| Compound | Symmetry | System | Method | Remark | Result | measured |
|---|---|---|---|---|---|---|
| LuSe$_5$ | Cmcm | biaxially strained by +1.5% in the (010) plane | rev-vdW-DF2 | - | DOS within ~0.4 eV of E$_F$ 0.560 states/eV per atom; strain energy per atom 3.559 meV atom⁻¹; half-trace of the in-plane stress tensor (compression negative) 1.230 GPa | - |
| Ge$_3$Si$_2$C | P3m1 | -3% axial strain in the [0001] direction | HSE | - | DOS within ~0.4 eV of E$_F$ 0.055 states/eV per atom | - |
| GePbC$_2$ | P3m1 | 2 GPa | DFT-LDA | - | DOS within ~0.4 eV of E$_F$ 0.120 states/eV per atom | - |
| HfTi$_2$PdNi$_3$P$_4$ | Pm | - | rev-vdW-DF2 | - | DOS within ~0.4 eV of E$_F$ 0.381 states/eV per atom | - |
| CoAg$_3$Au$_3$In$_5$ | P3m1 | - | HSE | - | DOS within ~0.4 eV of E$_F$ 0.372 states/eV per atom; spin polarisation in the vicinity of the Fermi level -14.65 %; maximum local spin moment 2.691 Bohr magnetons | - |
| TiAl2 | I41/amd | -0.8% biaxial strain in the (100) plane | GGA-PBEsol | - | DOS within ~0.4 eV of E$_F$ 0.451 states/eV per atom; strain energy per atom 1.569 meV atom⁻¹; half-trace of the in-plane stress tensor (compression negative) -1.919 GPa | - |
| Ta$_3$AgAu$_2$Zn$_6$ | Cmmm | - | GGA-PBEsol | - | DOS within ~0.4 eV of E$_F$ 0.372 states/eV per atom; modulus of rigidity (Hill average) 55.99 GPa; E$_{VRH}$ 149.8 GPa; Poisson's ratio from the Hill-averaged bulk and shear moduli 0.338; longitudinal sound velocity v$_l$ (polycrystalline) 4.202 km/s; aggregate shear-wave velocity V$_S$ 2.081 km/s | - |
| MnNiCd$_6$ | I4/mmm | 12 GPa | GGA-PBEsol | - | DOS within ~0.4 eV of E$_F$ 0.435 states/eV per atom; maximum local spin moment 3.089 Bohr magnetons | - |
| Ag$_2$BiGaSe$_4$ | P1 | atomic ordering with P1 symmetry | GGA-PBEsol | - | DOS within ~0.4 eV of E$_F$ 0.239 states/eV per atom; energy per atom referenced to the C2/m atomic arrangement 2.318 meV atom⁻¹ | - |
| Nb$_3$MoCu$_2$Al$_6$ | P3m1 | +3% shear, axes [11$\bar{2}$0] and [0001] | r2SCAN-L | - | DOS within ~0.4 eV of E$_F$ 0.338 states/eV per atom | - |
| ZnV2O4 | I41/amd | +2% biaxial strain in the (001) plane | SOGGA | - | DOS within ~0.4 eV of E$_F$ 0.669 states/eV per atom; maximum local spin moment 1.526 Bohr magnetons | unstrained ZnV2O4 (I41/amd): ordered moment 0.65 μB (for V, 1.8 K, neutron powder diffraction) |
| TaNbSe | I4mm | - | HSE06+D3(BJ) | - | DOS within ~0.4 eV of E$_F$ 0.473 states/eV per atom | - |
| TaMoN$_2$ | Pmm2 | Pmm2-ordered, unlike-pair fraction 33% | r²SCAN | - | DOS within ~0.4 eV of E$_F$ 0.395 states/eV per atom; energy difference ΔE with respect to the Pmm2 arrangement having 17% dissimilar-atom pairs 0.024 meV atom⁻¹ | - |
| CaY$_3$Al$_8$ | R3m | - | WC | - | DOS within ~0.4 eV of E$_F$ 0.546 states/eV per atom | - |
| Ta$_2$IrAl$_3$ | P6$_3$/mmc | - | TPSS | - | DOS within ~0.4 eV of E$_F$ 0.520 states/eV per atom | - |
| Ba$_2$SrCu$_3$As$_3$ | R32 | +1% axial strain in the [11$\bar{2}$0] direction | vdW-DF2 | - | DOS within ~0.4 eV of E$_F$ 0.269 states/eV per atom | - |
| PtGe$_4$ | P3$_1$21 | - | GGA-PBEsol | doubtful: the average over energy may be far from the value at the Fermi level itself, and can even change the other way | DOS within ~0.4 eV of E$_F$ 0.270 states/eV per atom | - |
| C₄H₁₂AuN₂O₆ | C2/c, No. 15 | lattice parameters set to C₄H₁₂CuN₂O₆ values | TM | - | DOS within ~0.4 eV of E$_F$ 0.111 states/eV per atom | - |
| InAlWSe6 | P-31c | - | mBEEF | - | DOS within ~0.4 eV of E$_F$ 0.406 states/eV per atom | - |
| Cr$_2$MoAu$_{12}$ | I4/m | - | MVS | - | DOS within ~0.4 eV of E$_F$ 0.466 states/eV per atom; spin polarisation in the vicinity of the Fermi level 37.50 %; maximum local spin moment 3.869 Bohr magnetons | - |
| In$_2$SnGeTe$_4$ | P1 | - | TM | - | DOS within ~0.4 eV of E$_F$ 0.394 states/eV per atom | - |
| Mn$_3$NP | Cmcm | spin-unpolarized | HSE | - | DOS within ~0.4 eV of E$_F$ 0.488 states/eV per atom; total energy relative to the ferromagnetically initialized calculation 1804 meV per Mn atom | - |
| Hf$_3$Ta$_2$WN$_6$ | P3m1 | - | DFT-LDA | - | DOS within ~0.4 eV of E$_F$ 0.326 states/eV per atom | - |
| WVS₃Se | #156 | at p = 6 GPa | DFT-LDA | - | DOS within ~0.4 eV of E$_F$ 0.428 states/eV per atom; spin polarisation in the vicinity of the Fermi level -0.96 %; maximum local spin moment 0.140 Bohr magnetons | - |
| Hf$_2$NbTe$_6$ | P$\bar{3}$1m | P$\bar{3}$1m-ordered, unlike-pair fraction 33% | DFT-LDA | - | DOS within ~0.4 eV of E$_F$ 0.470 states/eV per atom | - |
| Co$_4$RhNiAl$_6$ | Imm2 | -1% axial strain in the [001] direction | GGA-PBEsol | - | DOS within ~0.4 eV of E$_F$ 0.515 states/eV per atom; spin polarisation in the vicinity of the Fermi level 7.02 %; maximum local spin moment 0.227 Bohr magnetons; strain energy per atom 0.802 meV atom⁻¹; σ$_{uniaxial}$ (tensile > 0) -2.281 GPa | - |
| Pt9AuSn2 | P4/mmm | +1% biaxial strain in the (001) plane | r²SCAN | - | DOS within ~0.4 eV of E$_F$ 0.771 states/eV per atom; half-trace of the in-plane stress tensor (compression negative) 1.739 GPa | - |
| Y$_3$As$_2$Bi | P$\bar{3}$m1 | P3m1-ordered, unlike-pair fraction 17% | r²SCAN | doubtful: a label or description may not fit the structure that was computed | DOS within ~0.4 eV of E$_F$ 0.137 states/eV per atom; energy difference ΔE with respect to the P$\bar{3}$m1 arrangement having 33% dissimilar-atom pairs -1.609 meV atom⁻¹ | - |
| CoPt12Rh3 | P4/mmm | - | SOGGA | - | DOS within ~0.4 eV of E$_F$ 1.504 states/eV per atom; spin polarisation in the vicinity of the Fermi level -8.57 %; maximum local spin moment 2.013 Bohr magnetons | - |
| Sr$_4$MgZn$_3$ | I4$_1$/amd | - | r²SCAN | - | DOS within ~0.4 eV of E$_F$ 0.744 states/eV per atom; energy per atom referenced to the P4/mmm atomic arrangement -3.030 meV atom⁻¹ | - |
| Ru11Si5 | Pm-3m | - | HISS | doubtful: the cell isn't fully relaxed | DOS within ~0.4 eV of E$_F$ 0.148 states/eV per atom; spin polarisation in the vicinity of the Fermi level 66.12 %; maximum local spin moment 1.490 Bohr magnetons | - |
| W4Ta3ReSn4 | Amm2 | - | HSE | - | DOS within ~0.4 eV of E$_F$ 0.410 states/eV per atom | - |